Task: estimate the PBE result for a (110) thin film of CdSe (cadmium(II) selenide) (about 9 Å thick).
Answer: lattice constant a 4.373 Å, lattice constant b 6.184 Å, mean distance to the nearest neighbour 2.625 Å and height between the outermost atoms 6.993 Å

Task: estimate the LDA result for the (111) surface of Be₃Mn (space group Pm-3m) (11.2 Å film).
Answer: density of states within about 0.2 eV of the Fermi level 0.559 states/eV per atom, spin polarisation near the Fermi level 20.49 % and largest spin moment on one atom 0.387 μB

Q: What does PBEsol give for the (11-20) surface of Ta2CAl (space group R-3m) (7.7 Å film)?
A: The density of states within about 0.2 eV of the Fermi level is 0.601 states/eV per atom.

Q: What does LDA give for Pb2SSe (space group P3m1)?
A: The calculated band gap is 0.00 eV.
As measured, PbS0.5Se0.5 (alloy, Fm-3m) has a band gap of 0.33 eV (300 K).

Q: What does r²SCAN give for TaPt₃S₂Se₆ (space group Pm)?
A: The density of states within about 0.4 eV of the Fermi level is 0.221 states/eV per atom.

Q: What does PBE give for a neutral tin vacancy (site 1 of 6) in Sn₃GeO₈ (space group Pmm2) (24-atom cell)?
A: The mean outward shift of the defect site's first shell of neighbours is 0.115 Å and the largest shift of a host atom is 0.433 Å.

Q: What does PBEsol give for the (110) surface of fcc lanthanum(III) hydride (7.8 Å film)?
A: The distance between the film's outermost nuclei is 6.257 Å and the shortest distance between two atoms is 2.255 Å.

Task: estimate the PBE result for the (100) surface of Ag₂CuSn (space group Pmn2₁) (6.9 Å film).
Answer: density of states within about 0.2 eV of the Fermi level 0.336 states/eV per atom

Task: estimate the vdW-DF-C09 result for the (001) surface of manganosite (manganous oxide) (8.7 Å film) (remark: not the ground state; doubtful: it includes the strain energy of another functional's geometry).
Answer: surface energy 1.00 J/m2

Q: What does LDA give for a (110) thin film of MnZnS₂ (about 7 Å thick ({100} on the underlying cubic axes))?
A: The density of states within about 0.2 eV of the Fermi level is 0.405 states/eV per atom, the spin polarisation near the Fermi level is -5.35 % and the largest spin moment on one atom is 3.805 μB.

Task: estimate the r²SCAN result for a neutral O vacancy (next to 2 Cu) in Sr2CuO3 (space group Immm) (30-atom cell).
Answer: density of states within about 0.4 eV of the Fermi level 0.140 states/eV per atom

Task: estimate the PBE result for the (100) surface of LaAu2Si2 (space group I4/mmm) (4.4 Å film) (remark: doubtful).
Answer: density of states within about 0.2 eV of the Fermi level 0.392 states/eV per atom